With r2SCAN, we obtain for TiNbB2 (space group Amm2, no. 38) a calculated density of 6.13 g/cm^3, a formation energy ΔEcp relative to the most competing phases of -1 meV/atom, a cohesive energy per atom of 6.75 eV atom⁻¹ and a D(EF) of 0.40 per eV per atom.
Calculations on K2TeSe2 (space group Cmc21) with r2SCAN yield a calculated density of 3.72 g/cm^3 and a cohesive energy per atom of 2.78 eV atom⁻¹.
Calculations on TaNi3 (space group P21/m, no. 11) with r2SCAN yield a calculated density of 12.36 g/cm^3, a cohesive energy per atom of 5.82 eV atom⁻¹ and a D(EF) of 0.43 per eV per atom.
Calculations on BaTl2Pb2 (space group I4/mmm) with r2SCAN yield a calculated density of 8.95 g/cm^3, a formation energy ΔEcp relative to the most competing phases of 80 meV/atom, a cohesive energy per atom of 2.68 eV atom⁻¹ and a D(EF) of 0.48 per eV per atom.
Calculations on Cu3VO4 (space group I-42m, no. 121) with r²SCAN+rVV10 yield a calculated density of 5.59 g/cm^3, a formation energy ΔEcp relative to the most competing phases of 64 meV/atom and a cohesive energy per atom of 4.95 eV atom⁻¹.
With r2SCAN, we obtain for Ti3Co5Ni15P6 (space group R3m, no. 160) a calculated density of 7.72 g/cm^3, a formation energy ΔEcp relative to the most competing phases of 33 meV/atom, a cohesive energy per atom of 4.92 eV atom⁻¹ and a D(EF) of 0.38 per eV per atom.
With r2SCAN, we obtain for NaTiVO5 (space group Cc) a calculated density of 3.36 g/cm^3, a formation energy ΔEcp relative to the most competing phases of 3 meV/atom and a cohesive energy per atom of 5.89 eV atom⁻¹.
With r²SCAN+rVV10, we obtain for CsHgScSe3 (space group Cmcm, no. 63) a calculated density of 5.86 g/cm^3, a formation energy ΔEcp relative to the most competing phases of 33 meV/atom and a cohesive energy per atom of 3.63 eV atom⁻¹.
Calculations on Tl3MoO3F3 (space group R3) with r2SCAN yield a calculated density of 7.35 g/cm^3, a formation energy ΔEcp relative to the most competing phases of -7 meV/atom and a cohesive energy per atom of 4.31 eV atom⁻¹.
Calculations on Ra3Pb (space group P63/mmc, no. 194) with PBE yield a calculated density of 7.21 g/cm^3, a cohesive energy per atom of 1.93 eV atom⁻¹ and a D(EF) of 0.49 per eV per atom.
Calculations on Sn2SbPS6 (space group Cmc21) with r²SCAN+rVV10 yield a calculated density of 3.89 g/cm^3, a formation energy ΔEcp relative to the most competing phases of 95 meV/atom and a cohesive energy per atom of 3.50 eV atom⁻¹.
Calculations on Sc3AlB (space group Pm-3m, no. 221) with r2SCAN yield a calculated density of 2.86 g/cm^3, a formation energy ΔEcp relative to the most competing phases of 161 meV/atom, a cohesive energy per atom of 4.71 eV atom⁻¹ and a D(EF) of 0.98 per eV per atom.
With r²SCAN+rVV10, we obtain for Li3AuTe2 (space group R-3c, no. 167) a calculated density of 5.53 g/cm^3, a formation energy ΔEcp relative to the most competing phases of 58 meV/atom and a cohesive energy per atom of 3.12 eV atom⁻¹.
Calculations on Cs4BaI6 (space group Immm, no. 71) with r²SCAN+rVV10 yield a calculated density of 4.49 g/cm^3, a formation energy ΔEcp relative to the most competing phases of 47 meV/atom and a cohesive energy per atom of 3.12 eV atom⁻¹.
Calculations on Sc2ReC3 (space group P63/mmc) with r2SCAN yield a calculated density of 7.63 g/cm^3, a formation energy ΔEcp relative to the most competing phases of 224 meV/atom, a cohesive energy per atom of 6.76 eV atom⁻¹ and a D(EF) of 0.33 per eV per atom.
With r2SCAN, we obtain for r-BN (space group R3m, no. 160) a calculated density of 2.22 g/cm^3, a formation energy ΔEcp relative to the most competing phases of -1242 meV/atom and a cohesive energy per atom of 6.87 eV atom⁻¹. Measurements on BN (R3m) find a density of 2.25 g/cm³ (rhombohedral). Measurements on BN (F-43m) find a cohesive energy of 6.76 eV per atom (with the zero-point energy taken out).
Calculations on Sr4SnW2O12 (space group R-3, no. 148) with r2SCAN yield a calculated density of 6.90 g/cm^3 and a cohesive energy per atom of 5.98 eV atom⁻¹.
With r2SCAN, we obtain for MoH (space group P42/mmc, no. 131) a calculated density of 8.55 g/cm^3, a formation energy ΔEcp relative to the most competing phases of 183 meV/atom and a D(EF) of 0.49 per eV per atom.
Calculations on WI4F2 (space group C2/m) (no spin) with rev-vdW-DF2 yield a calculated density of 5.80 g/cm^3 and a D(EF) of 0.085 per eV per atom.
Calculations on Cs2GeBrCl3 (space group Imm2) with r²SCAN+rVV10 yield a calculated density of 3.54 g/cm^3, a formation energy ΔEcp relative to the most competing phases of 34 meV/atom and a cohesive energy per atom of 3.27 eV atom⁻¹.
With r2SCAN, we obtain for Na23Ba6B30 (space group P4mm, no. 99) a calculated density of 2.12 g/cm^3, a formation energy ΔEcp relative to the most competing phases of 48 meV/atom, a cohesive energy per atom of 4.03 eV atom⁻¹ and a D(EF) of 0.21 per eV per atom.
With rev-vdW-DF2, we obtain for AuBrCl2 (space group C2/m, no. 12) a calculated density of 5.08 g/cm^3 and a formation energy ΔEcp relative to the most competing phases of 10 meV/atom.
Calculations on TlPt2Se3 (space group R-3m, no. 166) with r²SCAN+rVV10 yield a calculated density of 9.68 g/cm^3, a formation energy ΔEcp relative to the most competing phases of 11 meV/atom and a cohesive energy per atom of 4.27 eV atom⁻¹.
Calculations on HfSiSe (space group P4/nmm) with r2SCAN yield a calculated density of 8.20 g/cm^3, a formation energy ΔEcp relative to the most competing phases of -36 meV/atom, a cohesive energy per atom of 5.62 eV atom⁻¹ and a D(EF) of 0.17 per eV per atom. When it is measured, the density is 8.65 g/cm³ (tetragonal, X-ray density).